First-principles data

Calculations on a neutral Al vacancy defect in wurtzite aluminium phosphide (P63mc) (supercell of 48 atoms) with PBE yield a highest spin magnetic moment among all atomic sites of 0.583 Bohr magnetons. Calculations on the (10-11) ilmenite sodium niobium oxide surface (8.9 Å slab) with PBEsol yield a surface energy of 0.7 J/m2. Calculations on a (100) slab of tin silicide SnSi3 (C2/m) (6.6 Å slab, dangling bonds saturated with H) with r²SCAN yield a nucleus-to-nucleus film thickness excluding hydrogen atoms of 4.392 Å and a smallest separation between two non-hydrogen atoms of 2.349 Å. Calculations on As incorporated on the Ge sublattice (next to 3 Ge and 1 Si) in Ge3Si (P2/m) (1 out of 24) with LDA (remark: doubtful: it includes the strain energy of another functional's geometry) yield a substitutional energy of 0.5 eV. With SevenNet-0 (machine-learned potential), we obtain for a neutral Zr-on-Hf antisite in strontium hafnium zirconium oxide Sr2HfZrO6 (Pmna) (40-atom supercell, elemental reference states) an E_form of 0.8 eV. With optB88-vdW, we obtain for a neutral B self-interstitial in BaB2S4 (Cc) (supercell of 28 atoms) a net spin magnetisation per cell of 1 Bohr magnetons and a highest spin magnetic moment among all atomic sites of 0.529 Bohr magnetons. With PBE, we obtain for a neutral Ta-on-Be antisite (14-fold site) in Be-Ta compound Be12Ta (C2/m) (supercell of 26 atoms, under beryllium-rich conditions) (remark: doubtful: it includes the strain energy of another functional's geometry) an E_form of 3.5 eV. With PBE, we obtain for the (100) tantalum(V) oxide surface (Pmmn) (7.7 Å slab) a calculated E_gap of 2.4 eV. In the lab, Ta2O5 (phase not stated) shows a band gap of 4.0 eV (n-type). With PBEsol, we obtain for a (0001) slab of hafnium antimonide Hf3Sb (P63/mmc) (5.2 Å slab) a D(E) averaged from about 0.2 eV below to about 0.2 eV above EF of 1.127 states/eV per atom. With PBE, we obtain for In2GaAlN4 (Cm) an average distance between Ga and its 4 nearest neighbours of 2.002 Å and an average distance between In and its 4 nearest neighbours of 2.152 Å. Calculations on the (11-20) surface of TaCu (R-3m) (5.5 Å film) with PBEsol yield a work function Φ of 3.7 eV. Calculations on the manganese cobalt phosphide MnCoP (Pnma) with r²SCAN yield a magnetic moment per atom of 1.0 μ_B/atom. Experiment gives it a net moment of 1.01 μB/atom (from the magnetisation). Calculations on the yttrium scandium aluminum nitride YSc4AlN6 (C2/m) with PBE yield an average volume per atom of 12 Å^3/atom. With PBE+D3(BJ), we obtain for Sc4COCl4 (P2/m) a calculated E_gap of 0.0 eV. With r²SCAN, we obtain for Ag2Sb2TeSe3 (I4/mmm) a mass density of 6.947 g/cm3, an average distance from each atom to its closest neighbor of 2.867 Å, a cell parameter a of 5.792 Å, a cell length c of 11.74 Å, an average distance between Te and its 6 nearest neighbours of 2.948 Å and an average distance between Se and its 6 nearest neighbours of 2.897 Å. Calculations on the (11-20) surface of CoPd (R-3m) (4.0 Å film) with LDA (remark: doubtful: it includes the strain energy of another functional's geometry) yield a surface energy of 2.6 J/m2. With PBEsol, we obtain for the (11-20) surface of InAlCO (P3m1) (6.8 Å film) an average distance from each atom to its closest neighbor of 1.930 Å, a geometric slab thickness excluding atomic radii of 5.530 Å and a smallest interatomic separation of 1.783 Å. With PBE+D4+U, we obtain for a neutral Cu interstitial defect in antifluorite potassium monoxide (supercell of 48 atoms) a net spin magnetisation per cell of 1 Bohr magnetons and a highest spin magnetic moment among all atomic sites of 0.247 Bohr magnetons. With PBEsol, we obtain for an atomically thin sheet of Al2TeSe a direction-averaged hole mass mh (harmonic mean) of 0.221 m0. With HSE03, we obtain for the (010) surface of Ge2STe (Cm) (17.9 Å film) (remark: doubtful: the cells may differ in a second way, such as a distortion that only some of them made, so their differences needn't come from the stated change) a calculated Eg (direct) of 0.806 eV. Calculations on the scandium aluminum indium nitride Sc3AlInN5 (Cm) with PBEsol yield a direction-averaged hole mass mh (harmonic mean) of 0.587 m0, a Hill shear modulus of 136.0 GPa, a Hill Young's modulus EH of 334.8 GPa, a maximum zone-centre vibrational frequency of the computational cell of 648.3 cm^-1 and a ΔE_mix vs. C2/m Sc3In2N5 and C2/m Sc3Al2N5 of 24.36 meV per atom. With r²SCAN, we obtain for the (001) NaCl-type tin(II) selenide surface (12.0 Å slab) an average distance from each atom to its closest neighbor of 2.711 Å, a geometric slab thickness excluding atomic radii of 9.149 Å and a smallest interatomic separation of 2.710 Å. With MACE-MPA-0 (machine-learned potential), we obtain for Al6PN2As3 (P31m) an average volume per atom of 18 Å^3/atom. Calculations on a neutral Cd vacancy (next to 1 S and 3 Se) in MgCd3S3Se (R3m) (32-atom cell) with PBE (remark: doubtful: the moment doesn't fit the electron count, so bands are partly filled on this k-mesh) yield a net spin magnetisation per cell of 0.562 Bohr magnetons and a highest spin magnetic moment among all atomic sites of 0.137 Bohr magnetons. Calculations on Fe incorporated on the Re sublattice in hexagonal rhenium diboride (1 out of 8) with r2SCAN+SOC yield a D(E) averaged from about 0.4 eV below to about 0.4 eV above EF of 0.220 states/eV per atom. Calculations on Zn4S3Te (Amm2) with LDA yield a calculated E_gap of 0.6 eV. With PBEsol+D3(BJ), we obtain for the (100) surface of CdZnO2 (Pmn21) (6.8 Å film) a surface energy of 1.4 J/m2. With LDA, we obtain for cubic diamond (carbon) an average volume per atom of 6 Å^3/atom. Measurements on C (Fd-3m) find a volume of 5.67 Å³/atom (313 K, diffraction). With PBEsol, we obtain for aluminium sulphide (R-3c) a C44 of 51.99 GPa, a Poisson's ratio (Hill) of 0.269, a polycrystalline longitudinal sound velocity of 7.803 km/s, a vt (polycrystal) of 4.389 km/s and a θD from elastic constants of 564.5 K. Calculations on the (001) surface of Na2CdSnS4 (I-42m) (16.4 Å film) with PBE+D3(BJ) yield an electron affinity of 5.6 eV. Calculations on a (100) slab of potassium lanthanum titanium oxide KLaTi2O6 (I-42m) (5.5 Å slab) with LDA yield an ionization potential (IP) of 5.2 eV. With r²SCAN, we obtain for Pb incorporated on the In sublattice (site 4 of 5) in In5N2P3 (Cm) (1 out of 15) a D(E) averaged from about 0.4 eV below to about 0.4 eV above EF of 0.088 states/eV per atom.